Calculated properties

HHgOF [P212121], N substituting for O, 1 in 8; r²SCAN+D3(BJ); substitution energy E_sub: 3.69 eV
In2Al4N3P3 [P3m1], neutral Al vacancy (site 3 of 4), 48-atom cell; r²SCAN (remark: doubtful); total magnetization of the cell: 0.333 μ_B; largest local magnetic moment (spin contribution): 0.038 μ_B
Li2PtBr6 [P-31m, trigonal], sheet, 3 layers; rVV10; calculated E_gap: 1.49 eV
V2NiSi2 [C2/m, monoclinic]; LDA; density of states N(E) averaged over approximately EF ± 0.4 eV: 0.672 states/eV per atom
Ti4MoIr3 [I4/mmm, tetragonal], (100) surface plane, 10.9 Å film; r²SCAN+SOC; electron work function: 4.60 eV
NbRuRhAl [P4mm, tetragonal], (110) surface plane, 6.3 Å film; r²SCAN; electron work function: 4.53 eV
ScZr2InN [P4/mmm, tetragonal], neutral vacant Sc site, 30-atom cell, from the pure elements; PBEsol; defect formation energy: 2.15 eV
Sr3InO [Pmma, orthorhombic], neutral vacant In site, 30-atom cell, from the pure elements; r²SCAN+D3(BJ) (remark: doubtful: it includes the strain energy of another functional's geometry); defect formation energy: 1.48 eV
Ti3C [Immm, orthorhombic], (100) surface plane, 9.1 Å film; HISS; density of states N(E) averaged over approximately EF ± 0.2 eV: 0.291 states/eV per atom
Co3Pt4Ni2 [C2/m, monoclinic]; PBEsol; density of states N(E) averaged over approximately EF ± 0.2 eV: 1.133 states/eV per atom; spin polarization around the Fermi energy: -56.73 %; polycrystalline shear modulus in the Voigt-Reuss-Hill approximation: 112.3 GPa; Hill Young's modulus EH: 293.3 GPa; largest local magnetic moment (spin contribution): 1.905 μ_B; Hill-averaged Poisson ratio: 0.306
Cs2SnBrI3 [Immm, orthorhombic], (100) surface plane, 14.4 Å film; HISS; electron affinity: 3.13 eV
RbZn2BO3Br2 [R32, rhombohedral], Ga on the Zn site, 1 in 8; HSE06; calculated widest DOS gap near the Fermi level EF: 2.997 eV; calculated HOMO-LUMO gap: 1.323 eV; total magnetization of the cell: 1 μ_B; vs experiment: undoped RbZn2BO3Br2 (R32): optical gap = 5.79 eV (UV absorption edge)
Ru4Bi7Pb [Cm, monoclinic]; PBEsol; calculated E_gap: 0.00 eV
Ba2CePtO6 [Fm-3m, cubic], K on the Ba site, 1 in 6; MACE-MPA-0+D3(BJ) (machine-learned potential); substitution energy E_sub: 3.27 eV
V8Au [I4/mmm, tetragonal], (110) surface plane, 18.8 Å film; vdW-DF3-opt1; density of states N(E) averaged over approximately EF ± 0.2 eV: 1.256 states/eV per atom
NbW3Mo6 [P21/m, monoclinic], (100) surface plane, 14.9 Å film; r²SCAN; specific surface energy: 3.36 J/m^2